When Tl2BiP2S7 in C2/c, #15 is calculated with B3LYP (remark: it relaxed far from the starting structure), the ΔHf is -0.44 eV per atom.
We ran r2SCAN+D3 on rock-salt LaS in Fm-3m and found that its compression modulus is 88 GPa. When it is measured, the bulk modulus is 89 GPa (powder, synchrotron X-ray diffraction in a diamond anvil cell).
When K3Cr2P3S12 in P21/c, #14 is calculated with vdW-DF3-opt2 (remark: it relaxed far from the starting structure; in its own antiferromagnetic order), the magnetization M is 0.00 μ_B/atom.
We ran rev-vdW-DF2 on Th3P4-type La3Se4 and found that its magnetization M is 0.00 μ_B/atom.
When tetragonal Heusler Rh2FeSn is calculated with r²SCAN, the lattice parameter a is 4.135 Å and the unit-cell edge length c is 6.998 Å. Measurements on it find a = 4.15, c = 6.912 Å (tetragonally distorted Heusler, 293 K).
When Bi2MnTe4 in R-3m is calculated with GGA-PBEsol, the calculated minimum direct band gap is 0.46 eV. In experiments on it, the band gap is 0.17 eV (single crystal, 30 K, infrared interband onset).
When Rh2Si in Pnma, #62 is calculated with optB86b-vdW, the spin magnetic moment of Rh is 0.00 μ_B.
When rock-salt EuS is calculated with BEEF-vdW, the compression modulus is 46 GPa. Measurements on it find a bulk modulus of 61.5 GPa (NaCl-type (B1), X-ray diffraction under pressure).
When HoAu2 in I4/mmm, #139 is calculated with HSE06+D3, the atomic volume is 19.4 Å^3/atom. In the lab, it shows a volume of 20.15 Å³/atom (diffraction).
When zinc-blende CdTe in F-43m, #216 is calculated with GGA-PBE, the static εr is 12.6. As measured, it has a static permittivity of 10.2 (zincblende, 300 K).
We ran r2SCANh on zircon-type YVO4 and found that its lattice parameter a is 7.111 Å and its unit-cell edge length c is 6.270 Å. In experiments on it, a = 7.105, c = 6.29 Å (wakefieldite).
When Sb2O3 in Fd-3m is calculated with r²SCAN, the cohesion energy is 4.13 eV per atom. Experimentally, Sb2O3 (phase not stated) has a cohesive energy of 4.0547 eV per atom (0 K).